## cubic LaZn (#221)
PBEsol results
atomic volume: 25.1 A^3/atom
experimental value: volume 26.37 Å³/atom (diffraction)

## trigonal Au₂BaSnO₄ (#164)
WC results
DOS within ~0.2 eV of EF: 0.687 states/eV per atom

## hexagonal ordered Ta₀.₅Nb₀.₅MoCo₆ (#187)
LDA results
DOS within ~0.4 eV of EF: 1.015 states/eV per atom
highest spin moment of any atom: 0.001 μB

## trigonal CaBe₂As₂ (#164), +1% uniaxial strain along [0001]
PET-OMAD-S+D3(BJ) (machine-learned potential) results
remark: without LO-TO splitting
highest-frequency Γ mode without LO–TO splitting: 479 cm-1

## rhombohedral Zr₂Ti₂VN₅ (#166)
PBE results
remark: doubtful: it includes the strain energy of another functional's geometry
formation enthalpy: -1.53 eV atom⁻¹

## ordered InSe₀.₅S₀.₅, two-dimensional structure
LDA results
remark: doubtful
E_vac − E_VBM: 6.46 eV

## tetragonal AlCu (#123), -0.75% uniaxial strain along [110]
PBEsol results
length of lattice vector a: 2.780 angstrom
lattice parameter c: 3.376 angstrom
ρ: 5.763 g/cm³
mean NN distance: 2.586 angstrom
minimum first-shell distance around Al: 2.586 angstrom
longest Al bond length in the first coordination shell: 2.780 angstrom
experimental value: unstrained AlCu (body-centered orthorhombic): density 5.13 g/cm³

## orthorhombic FeCoF₄ (#65)
SevenNet-0 (machine-learned potential) results
lowest optical phonon frequency at Γ (imaginary shown as negative): 60.97 cm-1

## Ga3TeSeS, sheet, +0.75% biaxial strain in its plane
PET-OMat-S (machine-learned potential) results
strain energy: 0.910 meV atom⁻¹
avg. in-plane σ2D (tension > 0): 0.593 N/m

## monoclinic ordered Ta₀.₅Nb₀.₅C (#12), C2/m order
PET-MAD-S 1.6 (machine-learned potential) results
incompressibility: 240 GPa

## hexagonal SrScCu₁₀ (#191), +3% uniaxial strain along [0001]
optB88-vdW results
DOS within ~0.4 eV of EF: 0.498 states/eV per atom

## kieserite-type H₂CoSeO₅, -3% biaxial strain in the (001) plane
PBE+U results
highest spin moment of any atom: 2.715 μB

## cubic PbTiO3 (Pm-3m)
r2SCAN results
atomic volume: 12.2 A^3/atom
experimental value: PbTiO3 (P4mm): volume 12.62 Å³/atom (298 K, diffraction)

## orthorhombic PAsO₄ (#62), -1% biaxial strain in the (100) plane
rev-vdW-DF2 results
remark: doubtful
direction-averaged hole mass mh (harmonic mean): 4.215 m0

## TiPtSi (Pnma), -4.5% biaxial strain in the (001) plane
PBEsol results
longest Pt bond length in the first coordination shell: 3.113 angstrom
perpendicular strain ε⊥ along the (001) normal: 3.866 %

## hexagonal ordered AlSe₀.₅S₀.₅ (#187)
PBE+D3(BJ) results
calculated E_gap: 1.18 eV

## hexagonal ordered InGa₀.₅Al₀.₅O₃ (#187), +1% biaxial strain in the (11-20) plane
HSE06@PBE results
calculated smallest valence-to-conduction band gap at the same k-point: 3.663 eV

## orthorhombic Ag₃CuNi₂Sn₂ (#38)
PET-OMat-S (machine-learned potential) results
lowest optical phonon frequency at Γ (imaginary shown as negative): 58.26 cm-1

## hexagonal GaTe (gallium telluride) (#186)
PBE+D3 results
formation enthalpy: -0.37 eV atom⁻¹
experimental value: GaTe (C2/m): formation enthalpy -78 kJ/mol, or -0.40421 eV/atom (298 K, calorimetry)

## hexagonal SnC₆ (#191)
PET-OMat-S (machine-learned potential) results
remark: doubtful: it relaxed to a cell whose proportions differ from the given one's by over 8%
atomic volume: 18.4 A^3/atom

## L12 Pt₃Sn (#221)
PBE results
remark: doubtful: it includes the strain energy of another functional's geometry
formation enthalpy: -0.27 eV atom⁻¹
experimental value: formation enthalpy -200 kJ/mol, or -0.52 eV per atom (give or take 0.022, at 298 K, by direct calorimetry)

## Hf4SiC (Imma)
PET-OMAD-S (machine-learned potential) results
atomic volume: 18.7 A^3/atom

## rutile tin dioxide (#136), started as Pnnm
MACE-MPA-0 (machine-learned potential) results
atomic volume: 12.5 A^3/atom
experimental value: volume 11.92 Å³/atom (diffraction)

## cubic ordered Ge₀.₅Si₀.₅O₂ (#216)
PBE results
calculated smallest valence-to-conduction band gap at the same k-point: 4.256 eV